Computed values

r2SCAN+rVV10 predicts that NiTe₂ (nickel ditelluride) (P6₃mc) has a V/N of 23.3 A^3/atom. In the lab, NiTe2 (P-3m1) shows a volume of 22.94 Å³/atom (diffraction).
r2SCAN+U predicts that TlCeMgBr6 (P-31c) has a V/N of 36.4 A^3/atom.
DFT-r2SCAN gives Ba₂Cu₂O₆Sb (C2/m) a V/N of 14.7 A^3/atom.
r2SCAN+U gives Cl₂FInMn (P4/mmm) a V/N of 21.8 A^3/atom.
r2SCAN+U gives AmEuO₆VZr (Cm) a V/N of 12.8 A^3/atom.
DFT-r2SCAN predicts that Au₂Sc₃Zn₇ (R3̄m) has a V/N of 16.7 A^3/atom.
DFT-r2SCAN predicts that AcAsO₂Zr (Cmcm) has a V/N of 18.3 A^3/atom.
DFT-r2SCAN predicts that Sc2Pd9Sb (P4/mmm) has a V/N of 15.8 A^3/atom.
DFT-r2SCAN predicts that YNiPd (Imma) has a V/N of 16.9 A^3/atom.
DFT-r2SCAN predicts that NNi₂RuZn (P4/mmm) has a V/N of 11.1 A^3/atom.
DFT-r2SCAN predicts that NiVZn (Pmmn) has a V/N of 12.4 A^3/atom.
DFT-r2SCAN gives EuHfNaNbO₆ (F4̄3m) a V/N of 13.1 A^3/atom.
r2SCAN+rVV10 predicts that DyRb₄S₈U₃ (R3̄m) has a V/N of 28.0 A^3/atom.
r2SCAN+U gives ZnCrO(AsO4) (Pnma) a V/N of 12.0 A^3/atom.
DFT-r2SCAN gives CrFr₃H₆ (Fm3̄m) a V/N of 20.9 A^3/atom.
DFT-r2SCAN gives NiPd₄Sn₃Sr₂ (P4̄m2) a V/N of 22.0 A^3/atom.
DFT-r2SCAN gives Ca₄GaIr (C2/c) a V/N of 28.3 A^3/atom.
DFT-r2SCAN gives Tl3ThF7 (Cmcm) a V/N of 17.8 A^3/atom. In the lab, Tl3ThF7 (P21/m) shows a volume of 17.95 Å³/atom (293 K, diffraction).
DFT-r2SCAN predicts that La6ZnSi2 (Immm) has a V/N of 30.4 A^3/atom.
DFT-r2SCAN gives Ac3AuO6 (P2/m) a V/N of 17.0 A^3/atom.
r2SCAN+U predicts that CuF₆PdTl₂ (I4/mmm) has a V/N of 14.9 A^3/atom.
DFT-r2SCAN predicts that Al₄FePt₂ (R3̄m) has a V/N of 14.9 A^3/atom.
r2SCAN+U gives Co₄InO₈ (C2/m) a V/N of 10.7 A^3/atom.
DFT-r2SCAN gives Al₃F₁₂KRb₂ (R3̄m) a V/N of 14.3 A^3/atom.
r2SCAN+U predicts that Cl₈Ge₂PuRb (P1̄) has a V/N of 32.5 A^3/atom.
r2SCAN+rVV10 predicts that SSe₂ (P1) has a V/N of 29.4 A^3/atom.
r2SCAN+rVV10 gives Fr₂GeSe₃ (C2/m) a V/N of 38.6 A^3/atom.
DFT-r2SCAN gives CuSO₄·3H₂O (Cc) a V/N of 8.8 A^3/atom. In the lab, it shows a volume of 8.83 Å³/atom (100 K, diffraction).
DFT-r2SCAN predicts that Fe₉YZr₂ (R3̄m) has a V/N of 14.7 A^3/atom.
DFT-r2SCAN gives HfPtRhSc (F4̄3m) a V/N of 17.5 A^3/atom.
DFT-r2SCAN gives Au₈Mg₂Mn (C2/m) a V/N of 17.2 A^3/atom.
DFT-r2SCAN predicts that AuNdSb (P6₃/mmc) has a V/N of 25.9 A^3/atom. In the lab, AuNdSb (P63/mmc) shows a volume of 24.94 Å³/atom (295 K, diffraction).